| Compound | Space group | Case | Functional | Remark | Cell volume per atom [Å³/atom] | lab value |
|---|---|---|---|---|---|---|
| calcium oxide (CaO) | Pm-3m | - | DFT (LDA) | - | 11.6 | CaO (Fm-3m): volume 13.94 Å³/atom (298 K, diffraction) |
| red lead (Pb₃O₄) | Pbam | -1.5% biaxial strain in the (100) plane | DFT (PBEsol) | - | 16.2 | unstrained Pb3O4 (P42/mbc): volume 18.20 Å³/atom (293 K, diffraction) |
| Ba₂SrTe₃ | P-3m1 | - | DFT (PBEsol) | - | 39.8 | - |
| Th2N2Se | P-3m1 | +2% uniaxial strain along [1-100] | DFT (PBEsol) | - | 19.9 | - |
| CuAgB₂S₄ | I-4 | +2.4% biaxial strain in the (100) plane | PBEsol+U | - | 15.1 | - |
| Cd₂SnSe₂Te | C2/m | - | DFT (LDA) | - | 24.7 | - |
| Zr₃NiPdCuAl₃ | P-6 | - | DFT (PBEsol) | - | 16.4 | - |
| CaAu3SnGe | P-6m2 | - | hybrid DFT (HSE06) | - | 22.1 | - |
| ordered Cu₅Sn₀.₅Ge₀.₅ | C2/m | at 3 GPa | HISS | - | 12.6 | - |
| Zr₂NiAl | Pmm2 | - | SCAN+rVV10 | - | 17.8 | - |
| CsRbSF₆ | P3m1 | - | OFR2 | - | 16.6 | - |
| B2 RuZr | - | - | DFT (r2SCAN) | - | 17.3 | volume 17.21 Å³/atom (diffraction) |
| TaNbCu₃Al₃ | P4mm | -1.5% biaxial strain in the (001) plane | HSEsol | - | 14.2 | - |
| YVO4 | Cmcm | - | SevenNet-0+D3(BJ) (machine-learned potential) | - | 15.1 | YVO4 (I41/amd): volume 13.28 Å³/atom (diffraction) |
| Cs₂InGaSe₄ | C2 | - | DFT (r2SCAN) | - | 36.8 | - |
| gold (Au) | I4/mmm | - | DFT (LDA) | doubtful: it relaxed to a cell whose proportions differ from the given one's by over 8% | 16.8 | Au (Fm-3m): volume 16.96 Å³/atom (diffraction) |